[Boltzmann equation in PET-MAD, on a structure that the potential relaxed and DFT didn't] rhombohedral thallium bismuth telluride (TlBiTe2) in R-3m, temperature: 300: relative coherence contribution to the lattice thermal conductivity at 300 K (BTE, machine-learned potential) = 14.44 %, τ_4ph⁻¹/τ_tot⁻¹ for heat-carrying phonons at T = 300 K (machine-learned potential, Boltzmann equation) = 18.3 %, κ-weighted median phonon MFP (MLIP, BTE, 300 K) = 7.8 nm, MLIP lattice thermal conductivity in the a direction at 300 K from the phonon BTE = 1.03 W/mK, lattice thermal conductivity κb at 300 K from BTE calculations with an ML potential = 1.03 W/mK, phonon thermal conductivity along the c axis at 300 K from the BTE with an ML potential = 0.89 W/mK
[Boltzmann equation in PET-MAD, on a structure that the potential relaxed and DFT didn't] Lu2O2(O2) in C2/m, temperature: 300: relative coherence contribution to the lattice thermal conductivity at 300 K (BTE, machine-learned potential) = 1.15 %, τ_4ph⁻¹/τ_tot⁻¹ for heat-carrying phonons at T = 300 K (machine-learned potential, Boltzmann equation) = 3.7 %, κ-weighted median phonon MFP (MLIP, BTE, 300 K) = 43.9 nm, MLIP lattice thermal conductivity in the a direction at 300 K from the phonon BTE = 17.02 W/mK, lattice thermal conductivity κb at 300 K from BTE calculations with an ML potential = 17.44 W/mK, phonon thermal conductivity along the c axis at 300 K from the BTE with an ML potential = 13.32 W/mK
[Boltzmann equation in PET-MAD, on a structure that the potential relaxed and DFT didn't] Cs2Ba2ZrSb2Te2 in P21/c, temperature: 300: relative coherence contribution to the lattice thermal conductivity at 300 K (BTE, machine-learned potential) = 49.26 %, τ_4ph⁻¹/τ_tot⁻¹ for heat-carrying phonons at T = 300 K (machine-learned potential, Boltzmann equation) = 25.3 %, κ-weighted median phonon MFP (MLIP, BTE, 300 K) = 3.5 nm, MLIP lattice thermal conductivity in the a direction at 300 K from the phonon BTE = 0.27 W/mK, lattice thermal conductivity κb at 300 K from BTE calculations with an ML potential = 0.23 W/mK, phonon thermal conductivity along the c axis at 300 K from the BTE with an ML potential = 0.26 W/mK
[Boltzmann equation in PET-OMat, on a structure that the potential relaxed and DFT didn't] tetragonal copper bismuth oxide (Bi2CuO4) in P4/ncc, temperature: 300: relative coherence contribution to the lattice thermal conductivity at 300 K (BTE, machine-learned potential) = 10.00 %, τ_4ph⁻¹/τ_tot⁻¹ for heat-carrying phonons at T = 300 K (machine-learned potential, Boltzmann equation) = 7.0 %, κ-weighted median phonon MFP (MLIP, BTE, 300 K) = 47.2 nm, MLIP lattice thermal conductivity in the a direction at 300 K from the phonon BTE = 3.17 W/mK, lattice thermal conductivity κb at 300 K from BTE calculations with an ML potential = 3.17 W/mK, phonon thermal conductivity along the c axis at 300 K from the BTE with an ML potential = 3.72 W/mK
[Boltzmann equation in PET-OMat, on a structure that the potential relaxed and DFT didn't] hexagonal Y3Cu3O8 in P63, temperature: 300: relative coherence contribution to the lattice thermal conductivity at 300 K (BTE, machine-learned potential) = 13.76 %, τ_4ph⁻¹/τ_tot⁻¹ for heat-carrying phonons at T = 300 K (machine-learned potential, Boltzmann equation) = 14.0 %, κ-weighted median phonon MFP (MLIP, BTE, 300 K) = 36.4 nm, MLIP lattice thermal conductivity in the a direction at 300 K from the phonon BTE = 3.06 W/mK, lattice thermal conductivity κb at 300 K from BTE calculations with an ML potential = 3.06 W/mK, phonon thermal conductivity along the c axis at 300 K from the BTE with an ML potential = 3.85 W/mK
[Boltzmann equation in PET-MAD, on a structure that the potential relaxed and DFT didn't] cubic indium arsenide (InAs) in Pa-3, temperature: 300, grain: 50: relative coherence contribution to the lattice thermal conductivity at 300 K (BTE, machine-learned potential) = 1.38 %, τ_4ph⁻¹/τ_tot⁻¹ for heat-carrying phonons at T = 300 K (machine-learned potential, Boltzmann equation) = 12.1 %, κ-weighted median phonon MFP (MLIP, BTE, 300 K) = 295.1 nm, MLIP lattice thermal conductivity in the a direction at 300 K from the phonon BTE = 10.98 W/mK, lattice thermal conductivity κb at 300 K from BTE calculations with an ML potential = 10.98 W/mK, phonon thermal conductivity along the c axis at 300 K from the BTE with an ML potential = 10.98 W/mK; vs lab value: InAs (F-43m): thermal conductivity = 30 W/(m K) (300 K); InAs (cubic, F-43m): thermal conductivity = 0.27 W/(cm K) (300 K)
[Boltzmann equation in PET-MAD, on a structure that the potential relaxed and DFT didn't] tetragonal KZnAl2As3 in P42/mmc, temperature: 300: relative coherence contribution to the lattice thermal conductivity at 300 K (BTE, machine-learned potential) = 5.55 %, τ_4ph⁻¹/τ_tot⁻¹ for heat-carrying phonons at T = 300 K (machine-learned potential, Boltzmann equation) = 9.3 %, κ-weighted median phonon MFP (MLIP, BTE, 300 K) = 20.6 nm, MLIP lattice thermal conductivity in the a direction at 300 K from the phonon BTE = 2.85 W/mK, lattice thermal conductivity κb at 300 K from BTE calculations with an ML potential = 2.85 W/mK, phonon thermal conductivity along the c axis at 300 K from the BTE with an ML potential = 3.17 W/mK
[Boltzmann equation in PET-MAD, on a structure that the potential relaxed and DFT didn't] monoclinic Al3AsSe3 in Cm, temperature: 300: relative coherence contribution to the lattice thermal conductivity at 300 K (BTE, machine-learned potential) = 0.50 %, τ_4ph⁻¹/τ_tot⁻¹ for heat-carrying phonons at T = 300 K (machine-learned potential, Boltzmann equation) = 8.7 %, κ-weighted median phonon MFP (MLIP, BTE, 300 K) = 79.3 nm, MLIP lattice thermal conductivity in the a direction at 300 K from the phonon BTE = 10.33 W/mK, lattice thermal conductivity κb at 300 K from BTE calculations with an ML potential = 17.42 W/mK, phonon thermal conductivity along the c axis at 300 K from the BTE with an ML potential = 8.88 W/mK
[Boltzmann equation in PET-MAD, on a structure that the potential relaxed and DFT didn't] tetragonal ordered Na0.5Li0.5LuFeH6 in P-4m2, temperature: 300: relative coherence contribution to the lattice thermal conductivity at 300 K (BTE, machine-learned potential) = 4.00 %, τ_4ph⁻¹/τ_tot⁻¹ for heat-carrying phonons at T = 300 K (machine-learned potential, Boltzmann equation) = 9.0 %, κ-weighted median phonon MFP (MLIP, BTE, 300 K) = 31.5 nm, MLIP lattice thermal conductivity in the a direction at 300 K from the phonon BTE = 5.29 W/mK, lattice thermal conductivity κb at 300 K from BTE calculations with an ML potential = 5.29 W/mK, phonon thermal conductivity along the c axis at 300 K from the BTE with an ML potential = 4.74 W/mK
[Boltzmann equation in PET-MAD, on a structure that the potential relaxed and DFT didn't] rhombohedral MgAl2TiO6 in R3, temperature: 300: relative coherence contribution to the lattice thermal conductivity at 300 K (BTE, machine-learned potential) = 4.14 %, τ_4ph⁻¹/τ_tot⁻¹ for heat-carrying phonons at T = 300 K (machine-learned potential, Boltzmann equation) = 2.9 %, κ-weighted median phonon MFP (MLIP, BTE, 300 K) = 33.1 nm, MLIP lattice thermal conductivity in the a direction at 300 K from the phonon BTE = 13.30 W/mK, lattice thermal conductivity κb at 300 K from BTE calculations with an ML potential = 13.30 W/mK, phonon thermal conductivity along the c axis at 300 K from the BTE with an ML potential = 11.37 W/mK
[Boltzmann equation in PET-MAD, on a structure that the potential relaxed and DFT didn't] hexagonal ScGa2Al3O9 in P63cm, temperature: 300: relative coherence contribution to the lattice thermal conductivity at 300 K (BTE, machine-learned potential) = 11.36 %, τ_4ph⁻¹/τ_tot⁻¹ for heat-carrying phonons at T = 300 K (machine-learned potential, Boltzmann equation) = 3.9 %, κ-weighted median phonon MFP (MLIP, BTE, 300 K) = 31.1 nm, MLIP lattice thermal conductivity in the a direction at 300 K from the phonon BTE = 7.40 W/mK, lattice thermal conductivity κb at 300 K from BTE calculations with an ML potential = 7.40 W/mK, phonon thermal conductivity along the c axis at 300 K from the BTE with an ML potential = 9.28 W/mK
[Boltzmann equation in PET-MAD, on a structure that the potential relaxed and DFT didn't] tetragonal TiGeO4 in I-4m2, temperature: 300, grain: 20: relative coherence contribution to the lattice thermal conductivity at 300 K (BTE, machine-learned potential) = 2.14 %, τ_4ph⁻¹/τ_tot⁻¹ for heat-carrying phonons at T = 300 K (machine-learned potential, Boltzmann equation) = 4.2 %, κ-weighted median phonon MFP (MLIP, BTE, 300 K) = 38.3 nm, MLIP lattice thermal conductivity in the a direction at 300 K from the phonon BTE = 19.66 W/mK, lattice thermal conductivity κb at 300 K from BTE calculations with an ML potential = 19.66 W/mK, phonon thermal conductivity along the c axis at 300 K from the BTE with an ML potential = 16.58 W/mK
[Boltzmann equation in PET-OMat, on a structure that the potential relaxed and DFT didn't] orthorhombic PbFe2O4 in Ama2, temperature: 300: relative coherence contribution to the lattice thermal conductivity at 300 K (BTE, machine-learned potential) = 29.35 %, τ_4ph⁻¹/τ_tot⁻¹ for heat-carrying phonons at T = 300 K (machine-learned potential, Boltzmann equation) = 23.3 %, κ-weighted median phonon MFP (MLIP, BTE, 300 K) = 2.6 nm, MLIP lattice thermal conductivity in the a direction at 300 K from the phonon BTE = 1.43 W/mK, lattice thermal conductivity κb at 300 K from BTE calculations with an ML potential = 1.09 W/mK, phonon thermal conductivity along the c axis at 300 K from the BTE with an ML potential = 0.94 W/mK
[Boltzmann equation in PET-MAD, on a structure that the potential relaxed and DFT didn't] orthorhombic Cu2SiO3 in Cmc21, temperature: 300: relative coherence contribution to the lattice thermal conductivity at 300 K (BTE, machine-learned potential) = 9.62 %, τ_4ph⁻¹/τ_tot⁻¹ for heat-carrying phonons at T = 300 K (machine-learned potential, Boltzmann equation) = 19.0 %, κ-weighted median phonon MFP (MLIP, BTE, 300 K) = 5.7 nm, MLIP lattice thermal conductivity in the a direction at 300 K from the phonon BTE = 3.80 W/mK, lattice thermal conductivity κb at 300 K from BTE calculations with an ML potential = 3.04 W/mK, phonon thermal conductivity along the c axis at 300 K from the BTE with an ML potential = 4.04 W/mK
[Boltzmann equation in PET-MAD, on a structure that the potential relaxed and DFT didn't] cubic Mg3BeTe4 in P-43m, temperature: 300: relative coherence contribution to the lattice thermal conductivity at 300 K (BTE, machine-learned potential) = 0.68 %, τ_4ph⁻¹/τ_tot⁻¹ for heat-carrying phonons at T = 300 K (machine-learned potential, Boltzmann equation) = 17.8 %, κ-weighted median phonon MFP (MLIP, BTE, 300 K) = 135.3 nm, MLIP lattice thermal conductivity in the a direction at 300 K from the phonon BTE = 16.17 W/mK, lattice thermal conductivity κb at 300 K from BTE calculations with an ML potential = 16.17 W/mK, phonon thermal conductivity along the c axis at 300 K from the BTE with an ML potential = 16.17 W/mK
[Boltzmann equation in PET-MAD, on a structure that the potential relaxed and DFT didn't] Be4Sn2O7 in P63mc, temperature: 300: relative coherence contribution to the lattice thermal conductivity at 300 K (BTE, machine-learned potential) = 5.22 %, τ_4ph⁻¹/τ_tot⁻¹ for heat-carrying phonons at T = 300 K (machine-learned potential, Boltzmann equation) = 4.1 %, κ-weighted median phonon MFP (MLIP, BTE, 300 K) = 59.5 nm, MLIP lattice thermal conductivity in the a direction at 300 K from the phonon BTE = 7.07 W/mK, lattice thermal conductivity κb at 300 K from BTE calculations with an ML potential = 7.07 W/mK, phonon thermal conductivity along the c axis at 300 K from the BTE with an ML potential = 7.10 W/mK
[Boltzmann equation in PET-MAD, on a structure that the potential relaxed and DFT didn't] rhombohedral ZnBe4Te5 in R3m, temperature: 300: relative coherence contribution to the lattice thermal conductivity at 300 K (BTE, machine-learned potential) = 0.38 %, τ_4ph⁻¹/τ_tot⁻¹ for heat-carrying phonons at T = 300 K (machine-learned potential, Boltzmann equation) = 10.9 %, κ-weighted median phonon MFP (MLIP, BTE, 300 K) = 157.4 nm, MLIP lattice thermal conductivity in the a direction at 300 K from the phonon BTE = 33.44 W/mK, lattice thermal conductivity κb at 300 K from BTE calculations with an ML potential = 33.44 W/mK, phonon thermal conductivity along the c axis at 300 K from the BTE with an ML potential = 19.19 W/mK
[Boltzmann equation in PET-OMat, on a structure that the potential relaxed and DFT didn't] Li2HfTiRhIrGeSi in R3m, temperature: 300: relative coherence contribution to the lattice thermal conductivity at 300 K (BTE, machine-learned potential) = 1.94 %, τ_4ph⁻¹/τ_tot⁻¹ for heat-carrying phonons at T = 300 K (machine-learned potential, Boltzmann equation) = 4.0 %, κ-weighted median phonon MFP (MLIP, BTE, 300 K) = 54.5 nm, MLIP lattice thermal conductivity in the a direction at 300 K from the phonon BTE = 9.30 W/mK, lattice thermal conductivity κb at 300 K from BTE calculations with an ML potential = 9.30 W/mK, phonon thermal conductivity along the c axis at 300 K from the BTE with an ML potential = 6.81 W/mK
[Boltzmann equation in PET-MAD, on a structure that the potential relaxed and DFT didn't] CsSrSb in P4/nmm, temperature: 300: relative coherence contribution to the lattice thermal conductivity at 300 K (BTE, machine-learned potential) = 3.00 %, τ_4ph⁻¹/τ_tot⁻¹ for heat-carrying phonons at T = 300 K (machine-learned potential, Boltzmann equation) = 13.0 %, κ-weighted median phonon MFP (MLIP, BTE, 300 K) = 10.3 nm, MLIP lattice thermal conductivity in the a direction at 300 K from the phonon BTE = 1.51 W/mK, lattice thermal conductivity κb at 300 K from BTE calculations with an ML potential = 1.51 W/mK, phonon thermal conductivity along the c axis at 300 K from the BTE with an ML potential = 0.83 W/mK
[Boltzmann equation in PET-MAD, on a structure that the potential relaxed and DFT didn't] rhombohedral AcMoN3 in R3c, temperature: 300: relative coherence contribution to the lattice thermal conductivity at 300 K (BTE, machine-learned potential) = 8.79 %, τ_4ph⁻¹/τ_tot⁻¹ for heat-carrying phonons at T = 300 K (machine-learned potential, Boltzmann equation) = 5.7 %, κ-weighted median phonon MFP (MLIP, BTE, 300 K) = 19.8 nm, MLIP lattice thermal conductivity in the a direction at 300 K from the phonon BTE = 5.50 W/mK, lattice thermal conductivity κb at 300 K from BTE calculations with an ML potential = 5.50 W/mK, phonon thermal conductivity along the c axis at 300 K from the BTE with an ML potential = 4.86 W/mK
[Boltzmann equation in PET-MAD, on a structure that the potential relaxed and DFT didn't] cubic beryllium aluminate (BeAl2O4) in Fd-3m, temperature: 300: relative coherence contribution to the lattice thermal conductivity at 300 K (BTE, machine-learned potential) = 2.60 %, τ_4ph⁻¹/τ_tot⁻¹ for heat-carrying phonons at T = 300 K (machine-learned potential, Boltzmann equation) = 2.9 %, κ-weighted median phonon MFP (MLIP, BTE, 300 K) = 59.4 nm, MLIP lattice thermal conductivity in the a direction at 300 K from the phonon BTE = 41.64 W/mK, lattice thermal conductivity κb at 300 K from BTE calculations with an ML potential = 41.64 W/mK, phonon thermal conductivity along the c axis at 300 K from the BTE with an ML potential = 41.64 W/mK; vs lab value: BeAl2O4 (Pnma): thermal conductivity = 23 W/(m K) (single crystal, undoped)
[Boltzmann equation in PET-MAD, on a structure that the potential relaxed and DFT didn't] orthorhombic NaAlBiSb3 in Pnma, temperature: 300: relative coherence contribution to the lattice thermal conductivity at 300 K (BTE, machine-learned potential) = 18.20 %, τ_4ph⁻¹/τ_tot⁻¹ for heat-carrying phonons at T = 300 K (machine-learned potential, Boltzmann equation) = 19.3 %, κ-weighted median phonon MFP (MLIP, BTE, 300 K) = 4.6 nm, MLIP lattice thermal conductivity in the a direction at 300 K from the phonon BTE = 0.35 W/mK, lattice thermal conductivity κb at 300 K from BTE calculations with an ML potential = 0.96 W/mK, phonon thermal conductivity along the c axis at 300 K from the BTE with an ML potential = 0.30 W/mK
[Boltzmann equation in PET-MAD, on a structure that the potential relaxed and DFT didn't] monoclinic yttrium oxyorthogermanate (Y2GeO5) in P21/m, temperature: 300: relative coherence contribution to the lattice thermal conductivity at 300 K (BTE, machine-learned potential) = 5.22 %, τ_4ph⁻¹/τ_tot⁻¹ for heat-carrying phonons at T = 300 K (machine-learned potential, Boltzmann equation) = 3.1 %, κ-weighted median phonon MFP (MLIP, BTE, 300 K) = 49.2 nm, MLIP lattice thermal conductivity in the a direction at 300 K from the phonon BTE = 10.08 W/mK, lattice thermal conductivity κb at 300 K from BTE calculations with an ML potential = 10.05 W/mK, phonon thermal conductivity along the c axis at 300 K from the BTE with an ML potential = 7.67 W/mK
[Boltzmann equation in PET-MAD, on a structure that the potential relaxed and DFT didn't] BeNb2O4 in P63/mmc, temperature: 300: relative coherence contribution to the lattice thermal conductivity at 300 K (BTE, machine-learned potential) = 2.40 %, τ_4ph⁻¹/τ_tot⁻¹ for heat-carrying phonons at T = 300 K (machine-learned potential, Boltzmann equation) = 3.7 %, κ-weighted median phonon MFP (MLIP, BTE, 300 K) = 56.0 nm, MLIP lattice thermal conductivity in the a direction at 300 K from the phonon BTE = 21.06 W/mK, lattice thermal conductivity κb at 300 K from BTE calculations with an ML potential = 21.06 W/mK, phonon thermal conductivity along the c axis at 300 K from the BTE with an ML potential = 13.68 W/mK
[Boltzmann equation in PET-MAD, on a structure that the potential relaxed and DFT didn't] orthorhombic CsHgScTe3 in Cmcm, temperature: 300: relative coherence contribution to the lattice thermal conductivity at 300 K (BTE, machine-learned potential) = 15.18 %, τ_4ph⁻¹/τ_tot⁻¹ for heat-carrying phonons at T = 300 K (machine-learned potential, Boltzmann equation) = 15.2 %, κ-weighted median phonon MFP (MLIP, BTE, 300 K) = 6.0 nm, MLIP lattice thermal conductivity in the a direction at 300 K from the phonon BTE = 0.96 W/mK, lattice thermal conductivity κb at 300 K from BTE calculations with an ML potential = 0.25 W/mK, phonon thermal conductivity along the c axis at 300 K from the BTE with an ML potential = 0.69 W/mK
[Boltzmann equation in PET-MAD, on a structure that the potential relaxed and DFT didn't] CaNiPd2O6 in Cmmm, temperature: 300: relative coherence contribution to the lattice thermal conductivity at 300 K (BTE, machine-learned potential) = 0.70 %, τ_4ph⁻¹/τ_tot⁻¹ for heat-carrying phonons at T = 300 K (machine-learned potential, Boltzmann equation) = 5.9 %, κ-weighted median phonon MFP (MLIP, BTE, 300 K) = 113.4 nm, MLIP lattice thermal conductivity in the a direction at 300 K from the phonon BTE = 29.31 W/mK, lattice thermal conductivity κb at 300 K from BTE calculations with an ML potential = 24.46 W/mK, phonon thermal conductivity along the c axis at 300 K from the BTE with an ML potential = 35.37 W/mK
[Boltzmann equation in PET-MAD, on a structure that the potential relaxed and DFT didn't] CaGa2GeN4 in Pmn21, temperature: 300: relative coherence contribution to the lattice thermal conductivity at 300 K (BTE, machine-learned potential) = 0.87 %, τ_4ph⁻¹/τ_tot⁻¹ for heat-carrying phonons at T = 300 K (machine-learned potential, Boltzmann equation) = 3.1 %, κ-weighted median phonon MFP (MLIP, BTE, 300 K) = 127.0 nm, MLIP lattice thermal conductivity in the a direction at 300 K from the phonon BTE = 27.31 W/mK, lattice thermal conductivity κb at 300 K from BTE calculations with an ML potential = 19.83 W/mK, phonon thermal conductivity along the c axis at 300 K from the BTE with an ML potential = 31.17 W/mK
[Boltzmann equation in PET-MAD, on a structure that the potential relaxed and DFT didn't] BaLa3BiSi3O13 in P21, temperature: 300: relative coherence contribution to the lattice thermal conductivity at 300 K (BTE, machine-learned potential) = 61.55 %, τ_4ph⁻¹/τ_tot⁻¹ for heat-carrying phonons at T = 300 K (machine-learned potential, Boltzmann equation) = 18.0 %, κ-weighted median phonon MFP (MLIP, BTE, 300 K) = 1.6 nm, MLIP lattice thermal conductivity in the a direction at 300 K from the phonon BTE = 0.79 W/mK, lattice thermal conductivity κb at 300 K from BTE calculations with an ML potential = 0.82 W/mK, phonon thermal conductivity along the c axis at 300 K from the BTE with an ML potential = 0.79 W/mK
[Boltzmann equation in PET-MAD, on a structure that the potential relaxed and DFT didn't] rhombohedral Mg2Pt3O8 in R-3m, temperature: 300: relative coherence contribution to the lattice thermal conductivity at 300 K (BTE, machine-learned potential) = 1.92 %, τ_4ph⁻¹/τ_tot⁻¹ for heat-carrying phonons at T = 300 K (machine-learned potential, Boltzmann equation) = 5.1 %, κ-weighted median phonon MFP (MLIP, BTE, 300 K) = 62.4 nm, MLIP lattice thermal conductivity in the a direction at 300 K from the phonon BTE = 23.22 W/mK, lattice thermal conductivity κb at 300 K from BTE calculations with an ML potential = 23.22 W/mK, phonon thermal conductivity along the c axis at 300 K from the BTE with an ML potential = 9.77 W/mK
[Boltzmann equation in PET-MAD, on a structure that the potential relaxed and DFT didn't] monoclinic BiAu3O6 in C2/m, temperature: 300: relative coherence contribution to the lattice thermal conductivity at 300 K (BTE, machine-learned potential) = 5.57 %, τ_4ph⁻¹/τ_tot⁻¹ for heat-carrying phonons at T = 300 K (machine-learned potential, Boltzmann equation) = 11.1 %, κ-weighted median phonon MFP (MLIP, BTE, 300 K) = 29.4 nm, MLIP lattice thermal conductivity in the a direction at 300 K from the phonon BTE = 4.74 W/mK, lattice thermal conductivity κb at 300 K from BTE calculations with an ML potential = 6.52 W/mK, phonon thermal conductivity along the c axis at 300 K from the BTE with an ML potential = 3.03 W/mK
[Boltzmann equation in PET-MAD, on a structure that the potential relaxed and DFT didn't] SrPt3S4 in Pm-3n, temperature: 300: relative coherence contribution to the lattice thermal conductivity at 300 K (BTE, machine-learned potential) = 19.02 %, τ_4ph⁻¹/τ_tot⁻¹ for heat-carrying phonons at T = 300 K (machine-learned potential, Boltzmann equation) = 23.2 %, κ-weighted median phonon MFP (MLIP, BTE, 300 K) = 4.3 nm, MLIP lattice thermal conductivity in the a direction at 300 K from the phonon BTE = 2.16 W/mK, lattice thermal conductivity κb at 300 K from BTE calculations with an ML potential = 2.16 W/mK, phonon thermal conductivity along the c axis at 300 K from the BTE with an ML potential = 2.16 W/mK
[Boltzmann equation in PET-MAD, on a structure that the potential relaxed and DFT didn't] monoclinic PbCu2O2 in C2/c, temperature: 300: relative coherence contribution to the lattice thermal conductivity at 300 K (BTE, machine-learned potential) = 5.01 %, τ_4ph⁻¹/τ_tot⁻¹ for heat-carrying phonons at T = 300 K (machine-learned potential, Boltzmann equation) = 17.1 %, κ-weighted median phonon MFP (MLIP, BTE, 300 K) = 19.9 nm, MLIP lattice thermal conductivity in the a direction at 300 K from the phonon BTE = 3.61 W/mK, lattice thermal conductivity κb at 300 K from BTE calculations with an ML potential = 2.87 W/mK, phonon thermal conductivity along the c axis at 300 K from the BTE with an ML potential = 3.39 W/mK